Computed values

* SnPbSi2P2As2 (Cm): PBEsol ρ 6.333 g/cm³, mean nearest-neighbor separation 2.588 Å, a 6.437 Å, lattice parameter b 3.733 Å, c-axis length 26.01 Å, conventional unit cell angle β 94.73 degrees
* CaZn3O4 (Pm): PBE ρ 4.604 g/cm³, mean nearest-neighbor separation 2.013 Å, a 5.378 Å, lattice parameter b 3.410 Å, c-axis length 5.905 Å, conventional unit cell angle β 90.67 degrees
* Mg2CuO3 (Immm): PBE ρ 4.601 g/cm³, mean nearest-neighbor separation 2.117 Å, a 3.018 Å, lattice parameter b 4.243 Å, c-axis length 9.028 Å, average distance from the Cu site to its 6 nearest neighbors 2.146 Å
* WO3 (Pm-3m), +2% biaxial strain in the (001) plane: PBEsol ρ 6.718 g/cm³, mean nearest-neighbor separation 1.921 Å, shortest bond length from O to its first coordination sphere 1.899 Å, longest center-to-vertex distance in the O coordination polyhedron 1.942 Å, relative change in the (001) interplanar spacing -0.270 %; vs measured: unstrained WO3 (P21/c): density 7.16 g/cm³ (specific gravity)
* Sn4Ge9Pb3 (P3m1): PBEsol ρ 6.296 g/cm³, mean nearest-neighbor separation 2.612 Å, a 4.290 Å, c-axis length 28.95 Å, average distance from the Pb site to its 4 nearest neighbors 2.761 Å
* PtRu5 (P-3m1): PBEsol ρ 14.21 g/cm³, mean nearest-neighbor separation 2.630 Å, a 2.678 Å, c-axis length 13.18 Å, average distance from the Ru site to its 12 nearest neighbors 2.674 Å
* Zr3AlC2 MAX phase (P6_3/mmc): PBEsol ρ 5.768 g/cm³, mean nearest-neighbor separation 2.395 Å, a 3.304 Å, c-axis length 19.78 Å, average distance from the Zr site to the atoms in its nearest-neighbour shell 2.303 Å; vs measured: density 5.77 g/cm³ (theoretical density from lattice parameters), a = 3.329, c = 20.011 Å (312 MAX phase, ceramic, XRD)
* MoHfS4 (P-6m2): r²SCAN+D3(BJ) ρ 5.602 g/cm³, mean nearest-neighbor separation 2.477 Å, a 3.346 Å, c-axis length 12.31 Å, average distance from the Hf site to its 6 nearest neighbors 2.508 Å
* ZnGa2SiO6 (I4/m): LDA ρ 5.518 g/cm³, mean nearest-neighbor separation 1.786 Å, a 5.503 Å, c-axis length 6.538 Å, average distance from the Ga site to its 4 nearest neighbors 2.019 Å
* Pb2ZnSe2Te (Immm): r²SCAN ρ 7.763 g/cm³, mean nearest-neighbor separation 2.908 Å, a 4.191 Å, lattice parameter b 6.071 Å, c-axis length 12.87 Å, average distance from the Zn site to its 6 nearest neighbors 2.844 Å
* rubidium aluminate (RbAlO2) (Fd-3m), +1.6% biaxial strain in the (001) plane: PBEsol ρ 3.654 g/cm³, mean nearest-neighbor separation 2.131 Å, shortest bond length from Rb to its first coordination sphere 3.284 Å, longest center-to-vertex distance in the Rb coordination polyhedron 3.495 Å, relative change in the (001) interplanar spacing -2.248 %
* BaSrHf2O6 (Amm2): PBEsol ρ 8.109 g/cm³, mean nearest-neighbor separation 2.186 Å, a 7.842 Å, lattice parameter b 3.221 Å, c-axis length 10.99 Å, average distance from the Hf site to its 6 nearest neighbors 2.107 Å